{"compound": "C4H5N3O5", "space_group": "P-1", "system": "3 GPa", "method": "r²SCAN", "hole effective mass (harmonic mean over directions) [m_0]": 2.831}
{"compound": "InK2H5", "space_group": "P4/mmm", "method": "vdW-DF-cx", "hole effective mass (harmonic mean over directions) [m_0]": 0.710, "VRH shear modulus G [GPa]": 10.15, "VRH Young's modulus [GPa]": 25.35, "elastic stiffness constant C11 [GPa]": 33.19, "elastic stiffness constant C12 [GPa]": 1.04}
{"compound": "rhombohedral boron nitride", "system": "+1.5% shear deformation between [1-100] and [11-20]", "method": "vdW-DF-C09", "remark": "doubtful", "hole effective mass (harmonic mean over directions) [m_0]": 0.909}
{"compound": "GaHg2NaS4", "space_group": "I-42m", "system": "ε_biax = +2.25% in the (001) plane", "method": "GGA-PBEsol", "hole effective mass (harmonic mean over directions) [m_0]": 0.293, "total energy per atom referenced to zero strain [meV/atom]": 2.759, "average in-plane stress (σ_xx + σ_yy)/2 (tensile > 0) [GPa]": 0.824}
{"compound": "ordered CdS0.2Se0.2Te0.6", "space_group": "Cm", "method": "r²SCAN", "hole effective mass (harmonic mean over directions) [m_0]": 0.439}
{"compound": "scheelite-type strontium molybdate(VI)", "space_group": "I41/a", "system": "12 GPa", "method": "HSE", "remark": "doubtful", "hole effective mass (harmonic mean over directions) [m_0]": 2.179}
{"compound": "MgGaInO4", "space_group": "R3m", "system": "ε_biax = +1.6% in the (0001) plane", "method": "revTPSS", "remark": "doubtful", "hole effective mass (harmonic mean over directions) [m_0]": 2.551}
{"compound": "Mo2WSe6", "space_group": "P-6m2", "system": "ε_biax = -3% in the (0001) plane", "method": "GFN1-xTB (tight binding)", "remark": "doubtful: it relaxed to a cell whose proportions differ from the given one's by over 8%", "hole effective mass (harmonic mean over directions) [m_0]": 1.135, "total energy per atom referenced to zero strain [meV/atom]": 19.48, "average in-plane stress (σ_xx + σ_yy)/2 (tensile > 0) [GPa]": -5.424}
{"compound": "CaSr2I6", "space_group": "C2/m", "method": "r²SCAN+D3(BJ)", "hole effective mass (harmonic mean over directions) [m_0]": 0.800}
{"compound": "Ti2La2SiO9", "space_group": "C2/m", "method": "r²SCAN", "remark": "doubtful", "hole effective mass (harmonic mean over directions) [m_0]": 2.817}
{"compound": "ordered CsMg0.5Cd0.5Sb0.75As0.25", "space_group": "Fmm2", "system": "0.5 GPa", "method": "r²SCAN", "hole effective mass (harmonic mean over directions) [m_0]": 0.441}
{"compound": "CuCs3Ge4", "space_group": "Pmmn", "method": "r²SCAN", "remark": "doubtful", "hole effective mass (harmonic mean over directions) [m_0]": 0.439}
{"compound": "Cd3SbBr3", "space_group": "Pm", "method": "MS-PBEl", "hole effective mass (harmonic mean over directions) [m_0]": 0.228}
{"compound": "C10H8Cl2F2N2Pt", "space_group": "P-1", "system": "0.5 GPa", "method": "HISS", "remark": "doubtful", "hole effective mass (harmonic mean over directions) [m_0]": 8.458}
{"compound": "BiScO3", "space_group": "C2/m", "method": "mBJ", "hole effective mass (harmonic mean over directions) [m_0]": 1.874}
{"compound": "WSe2 (tungsten(IV) selenide)", "space_group": "P-6m2", "method": "r²SCAN+rVV10", "hole effective mass (harmonic mean over directions) [m_0]": 0.919, "observed": "WSe2 (1H monolayer, P63/mmc): hole mass = 0.42 m_e (monolayer, doped, scanning SET compressibility)"}
{"compound": "LaBaPSe", "space_group": "R3m", "method": "mTASK", "hole effective mass (harmonic mean over directions) [m_0]": 0.690}
{"compound": "C14H8O2", "space_group": "P21/c", "method": "r²SCAN+D3(BJ)", "hole effective mass (harmonic mean over directions) [m_0]": 3.972}
{"compound": "K2NaAg3C6", "space_group": "C2/m", "method": "r²SCAN", "hole effective mass (harmonic mean over directions) [m_0]": 1.245}
{"compound": "ScKTe2", "space_group": "R-3m", "method": "GGA-PBEsol", "hole effective mass (harmonic mean over directions) [m_0]": 0.263}
{"compound": "Hf2CN4", "space_group": "P-3m1", "method": "r²SCAN", "hole effective mass (harmonic mean over directions) [m_0]": 1.382}
{"compound": "MnAg2F6", "space_group": "C2/m", "method": "GGA-PBEsol", "remark": "doubtful", "hole effective mass (harmonic mean over directions) [m_0]": 3.841}
{"compound": "n-butane (C4H10)", "system": "4 GPa", "method": "GGA-PBEsol", "remark": "doubtful", "hole effective mass (harmonic mean over directions) [m_0]": 7.670}
{"compound": "In2ZnGeO6", "space_group": "R3", "method": "mBJ", "hole effective mass (harmonic mean over directions) [m_0]": 2.082}
{"compound": "Pb4GeSe2Te3", "space_group": "I4mm", "method": "r²SCAN+rVV10", "hole effective mass (harmonic mean over directions) [m_0]": 0.162}
{"compound": "C4H5ClN2O4", "space_group": "P21/c", "system": "1.5 GPa", "method": "HSE06+D3", "remark": "doubtful", "hole effective mass (harmonic mean over directions) [m_0]": 6.864}
{"compound": "HfCu2BeTe4", "space_group": "I-4", "method": "GGA-PBEsol", "hole effective mass (harmonic mean over directions) [m_0]": 0.501}
{"compound": "CuC2N3", "space_group": "Cmcm", "system": "+3.6% shear strain between [001] and [100]", "method": "PBEsol+D3", "remark": "doubtful", "hole effective mass (harmonic mean over directions) [m_0]": 1.081}
{"compound": "SnNa2MgSe4", "space_group": "I-4", "system": "in the MgAg2SnSe4 lattice", "method": "HSE", "remark": "doubtful", "hole effective mass (harmonic mean over directions) [m_0]": 0.683}
{"compound": "ordered Rb0.5K0.5CuC2", "space_group": "P-4m2", "system": "6 GPa", "method": "GGA-PBEsol", "hole effective mass (harmonic mean over directions) [m_0]": 2.444}
{"compound": "monoclinic benzene (C6H6)", "space_group": "P21/c", "method": "GLLB-SC", "remark": "doubtful", "hole effective mass (harmonic mean over directions) [m_0]": 3.086}
{"compound": "Zn3MnTe2Se2", "space_group": "Cmm2", "method": "HSE", "remark": "not the ground state", "hole effective mass (harmonic mean over directions) [m_0]": 0.316, "largest local spin magnetic moment μ_spin [μB]": 4.423}